DFT results

Within HSE06, CoNiFe<sub>14</sub>N<sub>4</sub> (No. 139) is found to have a calculated band gap of 0.00 eV.

Within PBEsol, Hf<sub>2</sub>Zr<sub>2</sub>C<sub>3</sub>N(11-20) (No. 166) (6.5 Å thick) is found to have a calculated band gap of 0.00 eV.

Within HSE06, In<sub>3</sub>GaAs<sub>2</sub>P<sub>2</sub> (No. 38) is found to have a calculated band gap of 0.93 eV.

Within LDA, SnSi<sub>3</sub> (No. 1) is found to have a calculated band gap of 0.00 eV.

K<sub>5</sub>Cl<sub>3</sub>Br<sub>2</sub>(1 0 0) (No. 71) (9.0 Å thick) was studied in PBEsol, where its calculated band gap equals 4.20 eV.

Ga<sub>4</sub>AlSb<sub>5</sub> (No. 160) was studied in PBE, where its calculated band gap equals 0.30 eV. Experiment gives Al0.2Ga0.8Sb (alloy, F-43m) a band gap of 0.94 eV (300 K, cast ingot, p-type 8.6e17 to 2.8e18 cm-3, optical).

A nanosheet of CoC<sub>2</sub>N<sub>2</sub>S<sub>2</sub> (No. 12) (2-layer-thick film) was studied in rev-vdW-DF2, where its calculated band gap equals 0.00 eV. In experiments on bulk CoC2N2S2 (C2/m), the band gap is 3.2 eV (powder, diffuse reflectance).

Na<sub>2</sub>LiN<sub>3</sub>O<sub>6</sub>(0 1 0) (No. 44) (10.3 Å thick) was studied in PBE+D4, where its calculated band gap equals 2.39 eV.

The (10-10) surface of TaNb2N3 (R32) (5.9 Å film) was studied in PBEsol, where its calculated band gap equals 0.00 eV.

A (10-10) film of NiCu2Al3 (about 7 Å thick ({211} on the underlying cubic axes), with In for the outermost Al) was studied in PBEsol, where its calculated band gap equals 0.00 eV.

LiPd<sub>2</sub>Sn (No. 225) was studied in r2SCAN+rVV10, where its calculated band gap equals 0.00 eV.

Within PBE, TiPdGe(10-10) (No. 189) (9.6 Å thick) is found to have a calculated band gap of 0.00 eV.

In<sub>2</sub>AlGaN<sub>4</sub> (No. 6) was studied in PBE, where its calculated band gap equals 0.61 eV.

InGaS<sub>2</sub> (No. 31) was studied in rev-vdW-DF2, where its calculated band gap equals 1.28 eV.

CsGaSe<sub>3</sub>(0 1 0) (No. 14) (19.2 Å thick) was studied in LDA, where its calculated band gap equals 1.66 eV. In the lab, bulk CsGaSe3 (monoclinic, one-dimensional chains with diselenide units, P21/c) shows a band gap of 2.17 eV (powder, UV/vis diffuse reflectance).

Within r2SCAN, Ga<sub>6</sub>PN<sub>5</sub> (No. 8) is found to have a calculated band gap of 1.49 eV.

Within LDA, a nanosheet of VSn<sub>3</sub>S<sub>8</sub> (No. 164) (1L) is found to have a calculated band gap of 0.00 eV.

Sc<sub>2</sub>GaAlO<sub>6</sub> (No. 146) was studied in HSE06, where its calculated band gap equals 6.25 eV.

Within PBEsol, a (10-10) film of Ti (about 13 Å thick, with Ta for the outermost Ti) is found to have a calculated band gap of 0.00 eV.

MgZnO<sub>2</sub> (No. 8) was studied in PBE, where its calculated band gap equals 1.97 eV. When MgZnO2 (alloy, P63mc) is measured, the band gap is 4.5 eV (film).

rh-indium(III) oxide(0001) (7.3 Å thick) was studied in PBEsol, where its calculated band gap equals 1.63 eV. In the lab, bulk In2O3 (corundum type, R-3c) shows a band gap of 3.0 eV (approximate).

Within HSE06, a sheet of WS2 (P63/mmc) (2 layers) is found to have a calculated band gap of 1.96 eV. In the lab, WS2 (2H monolayer, P63/mmc) shows an optical gap of 1.95 eV (monolayer, film, 280 K, photoluminescence).

The (1 1 0) face of sinoite (disilicon dinitride oxide) (4.7 Å thick) was studied in HSE06@PBE, where its calculated band gap equals 4.78 eV.

vacancy-ordered double perovskite rubidium hexabromostannate(1 1 1) (18.4 Å thick) was studied in r2SCAN, where its calculated band gap equals 1.83 eV.